Simulation summary

## Al9Nb2Ti [P-3m1, No. 164]
GGA-PBEsol results
cell volume per atom: 15.5 Å³/atom

## CaLaIr [P3m1]
TPSS results
cell volume per atom: 32.8 Å³/atom

## RbBa2O6At [R-3]
LDA results
cell volume per atom: 17.4 Å³/atom

## ordered Sr2NBr0.5I0.5 [R-3m, No. 166]
HSE06 results
cell volume per atom: 25.8 Å³/atom

## O6PbSc2Ti [R3, No. 146], +1.2% biaxial strain in the (0001) plane
MACE-MPA-0 (machine-learned potential) results
cell volume per atom: 13.0 Å³/atom

## Zr2N2O [C2/m]
r²SCAN+D3(BJ) results
cell volume per atom: 14.6 Å³/atom

## CoGe4Hf2TiV4 [Amm2, No. 38], at 15 GPa
r²SCAN results
cell volume per atom: 14.3 Å³/atom

## Ir3Pt [P4/mmm, No. 123]
LDA results
cell volume per atom: 14.1 Å³/atom

## Pb5Se6Zn [C2/m, No. 12]
GGA-PBEsol results
cell volume per atom: 26.7 Å³/atom

## RhPt2Si [C2/m]
MACE-MPA-0 (machine-learned potential) results
cell volume per atom: 14.5 Å³/atom

## Mg2O4V [C2/m, No. 12]
MACE-MPA-0 (machine-learned potential) results
cell volume per atom: 11.9 Å³/atom

## BeHgMgS3 [Imm2, No. 44], -3% biaxial strain in the (001) plane
HSE06 results
cell volume per atom: 19.9 Å³/atom

## Co2Ge2Hf [I4/mmm, No. 139]
HSE06 results
cell volume per atom: 14.1 Å³/atom

## HgLaMg2P3 [P63/mmc, No. 194]
optPBE-vdW results
cell volume per atom: 24.6 Å³/atom

## AgAlS2 [P3m1]
r²SCAN results
cell volume per atom: 18.3 Å³/atom
experiment: volume 18.14 Å³/atom (diffraction)

## ordered In0.25Ga0.25Al0.5N [R3m, No. 160]
SCAN+rVV10 results
cell volume per atom: 11.8 Å³/atom

## ScAg4 [I4/m]
GGA-PBEsol results
cell volume per atom: 17.2 Å³/atom
experiment: volume 17.58 Å³/atom (diffraction)

## ordered PbSe0.5S0.5 [C2/m, No. 12]
GAM results
cell volume per atom: 30.6 Å³/atom

## Br4K2RbTl [P2/m, No. 10], +2.4% biaxial strain in the (001) plane
GGA-PBEsol results
cell volume per atom: 37.0 Å³/atom

## AsIn4NPSb [Cm, No. 8], -0.75% uniaxial strain along [010]
r²SCAN results
cell volume per atom: 25.3 Å³/atom

## Ga2GeTe [I-42d], +3% biaxial strain in the (001) plane
HSE06 results
cell volume per atom: 27.7 Å³/atom

## Ge3Pb5 [P-43m, No. 215]
r²SCAN results
cell volume per atom: 34.3 Å³/atom

## ordered In0.4Ga0.4Al0.2As [Imm2, No. 44]
GGA-PBEsol results
cell volume per atom: 24.8 Å³/atom

## PdV5 [Cmmm, No. 65], at 4.5 GPa
r²SCAN+SOC results
cell volume per atom: 13.1 Å³/atom

## Ag2CdS4Si [Pmn21, No. 31], +0.8% biaxial strain in the (010) plane
r²SCAN+D4 results
cell volume per atom: 22.1 Å³/atom

## AlGaS4Sr [P4/nbm, No. 125]
GGA-PBEsol results
cell volume per atom: 22.9 Å³/atom

## ordered KAl0.5Ga0.5Se2 [I-4, No. 82]
LAK results
cell volume per atom: 29.4 Å³/atom

## BaIr [R-3m, No. 166]
PET-OMat-S (machine-learned potential) results
cell volume per atom: 38.9 Å³/atom

## Co8CrMo [P4/m, No. 83]
GGA-PBEsol results
remark: doubtful
cell volume per atom: 10.7 Å³/atom

## NiSiTa [F-43m, No. 216]
WC results
cell volume per atom: 14.8 Å³/atom

## BaP4 [P21/c]
HSE06 results
cell volume per atom: 27.7 Å³/atom

## Ni4Sb4Ti2Zr [I-42m, No. 121]
GGA-PBEsol results
cell volume per atom: 18.5 Å³/atom